Simulation summary

Crystal	Symmetry	System	Theory	Remark	Result	experiment
AlAsGa3Sb3	P3m1	-	GGA-PBEsol	-	C33 120.5 GPa; C44 25.38 GPa; Hill-averaged Poisson ratio 0.264; estimated Vickers hardness (empirical correlation) 4.654 GPa; vL (polycrystal) 4.316 km s⁻¹; speed of sound (shear waves, polycrystal) 2.444 km s⁻¹	-
MoNb	Cmm2	-	GGA-PBEsol	-	calculated band gap Eg 0.00 eV	-
Al2IrRh	Cmme	-	GGA-PBEsol	-	volume per atom 13.8 Å^3/atom	-
Sc2S2O6ClF	Pm	-	GGA-PBEsol	-	calculated direct band gap 3.882 eV	-
SrCaRu2Si2	P4mm	-	HSE06	-	calculated band gap Eg 0.00 eV	-
AgAuLaLi	R3m	-	GGA-PBEsol	-	volume per atom 21.6 Å^3/atom	-
Al2B2GaP5	Cm	+1.5% uniaxial strain along [010]	GGA-PBEsol	-	lowest zone-center optical phonon frequency (negative if imaginary) 99.43 cm⁻¹	-
Mo8Ta	I4/mmm	-	GGA-PBEsol	-	volume per atom 15.6 Å^3/atom	-
Co3CuNbTa	R3m	+3% biaxial strain in the (0001) plane	r²SCAN+SOC	-	electronic density of states near the Fermi level (within about 0.2 eV) 1.018 states/eV per atom; strain energy 30.09 meV atom⁻¹; average of the two in-plane principal stresses (tension taken as positive) 12.01 GPa	-
AlInMgO4	R3m	+2% uniaxial strain along [0001]	PBEsol0	-	calculated band gap Eg 4.86 eV	-
Ca2Ta2O7	Fd-3m	-3% uniaxial strain along [111]	r²SCAN	-	volume per atom 12.7 Å^3/atom	unstrained Ca2Ta2O7 (Fd-3m): volume 12.67 Å³/atom (diffraction)
Al3Co2Sr	P6/mmm	-	AM05	doubtful	electronic density of states near the Fermi level (within about 0.2 eV) 0.718 states/eV per atom	-
Ca6SeTe2S3	C2	-	GGA-PBEsol	-	formation energy per atom -1.96 eV/atom	-
Br3ClCu2KTl	P1	-	GGA-PBEsol	-	formation energy per atom -0.86 eV/atom	-
AsCTiW	P-6m2	-	r²SCAN	-	electrical resistivity at 300 K 58.0 uOhm cm	-
InPd6Zr	P4/mmm	-	GGA-PBEsol	-	volume per atom 15.6 Å^3/atom	-
V2GaC	P63/mmc	+2.4% uniaxial strain along [11-20]	GGA-PBEsol	without LO-TO splitting	maximum zone-center phonon frequency (no LO-TO splitting) 728 cm⁻¹	-
GeTe2	Fdd2	-1.5% biaxial strain in the (001) plane	PET-OMat-S+D3(BJ) (machine-learned potential)	-	volume per atom 34.3 Å^3/atom	-
AuCsMgTe2	Cmme	-	PET-OMat-S (machine-learned potential)	-	formation energy per atom -0.80 eV/atom	-
GeMgO4Zn2	Pmm2	-	DD-r²SCANH	-	calculated band gap Eg 3.37 eV	-
Al4Nb5TiW2	I4mm	+3.6% shear strain between [110] and [001]	MACE-MPA-0 (machine-learned potential)	doubtful: the cells may differ in a second way, such as a distortion that only some of them made, so their differences needn't come from the stated change	lowest zone-center optical phonon frequency (negative if imaginary) -39.33 cm⁻¹	-
CaVPt2Sn	I-4m2	-	r²SCAN	-	volume per atom 20.0 Å^3/atom	-
Ag2SrTe2	P-3m1	-	WC	-	average electron effective mass 0.09 m0	-
Cs4H4S3Te	Cm	-	LDA	doubtful	harmonic mean of the directional hole effective masses 4.022 m0	-